First-principles data

| crystal | symmetry | case | method | remark | result | experimental value |
|---|---|---|---|---|---|---|
| Heusler Ni2ZrIn | Fm-3m | - | r²SCAN | - | lattice constant a 6.269 Å | a = 6.288 Å |
| AlMe2Cl adsorbed on chlorinated monoclinic HfO2(-111), with 2.3 terminal Cl and 6.9 bridging Cl per nm² | - | undissociated, 0.76 molecules/nm² | r2SCAN+rVV10 | - | shortest bond from adsorbate Al to surface Cl 2.46 Å; largest change in Al-Cl bond length on adsorption 0.056 Å; largest change in Al-C bond length on adsorption 0.011 Å | - |
| alpha-quartz SiO2 | P3221 | Mg on Si's site next to interstitial H, charge 0, spin 1/2, about C1 symmetry, nucleus: Mg with 4 O at 1.80 to 1.99 Å, part of the defect, 1.89 Å from the atom with the most spin | r2SCAN on HSE06 geometries | the isotropic part lacks core polarization | isotropic ²⁵Mg hyperfine coupling a 4.12 MHz; axial ²⁵Mg hyperfine coupling b (A∥ = a + 2b) 0.13 MHz | - |
| TS of the protolysis MoO2Cl2(g) + N2H4(g) → MoO2(NH2NH)Cl(g) + HCl(g) | - | singlet PES | ωB97X-D3(BJ) | - | Mo-Cl distance (breaking bond) 3.69 Å; Mo-Cl Mayer bond order (breaking bond) 0.07; H-N distance (breaking bond) 1.09 Å; H-N Mayer bond order (breaking bond) 0.73; Mo-N distance (forming bond) 2.10 Å; Mo-N Mayer bond order (forming bond) 1.10 | - |
| N2* → 2 N* on Al/Rh-terminated RhAl(110) | - | - | RPBE//rev-vdW-DF2 | not checked against measurements | reaction energy (each species adsorbed separately) 1.35 eV | - |
| the product complex of the gas-phase reaction Hf(CH3O)(MeCp)2(CH3) + HOSiH2OSiH2OH → Hf(OSiH2OSiH2OH)(CH3O)(MeCp)(CH3) + MeCpH | - | singlet; second reactant: a molecular model of a pair of neighbouring silanols; surface modeled: silica; MeCpH: 1-methylcyclopentadiene | PBE0-D3(BJ)//ωB97X-D3(BJ) | not checked against measurements | enthalpy at 298 K relative to the separated reactants -74.4 kJ/mol | - |
| Cu2O(100) with bridging OH at an areal density of 5.6/nm², standing in for copper's native oxide | - | reaction O-[C4H12NSi]* + MoCl5 → O-MoCl4* + [C4H12NSi]Cl at a full inhibitor layer of bis(dimethylamino)dimethylsilane (bound by SiMe2(NMe2)2 + H* → SiC4H12N* + C2H7N; 1.4 per nm²), less one molecule per cell,, 10 Pa gas pressure, 1.43 nm² cell | transition-state theory on optB88-vdW//r2SCAN+rVV10 | not checked against measurements; with estimated vibrations | log10 of the net rate per site in s⁻¹, ignoring competing reactions (250 °C) -14.4; log10 of the net rate per site in s⁻¹, ignoring competing reactions (400 °C) -8.2; log10 of the net rate per site in s⁻¹, ignoring competing reactions (550 °C) -4.2 | - |
| gas-phase reaction GeMe3F → GeMe2F + Me | - | - | CCSD(T)//PBE0-D3(BJ) | - | bond dissociation enthalpy at 298 K 346.0 kJ/mol | - |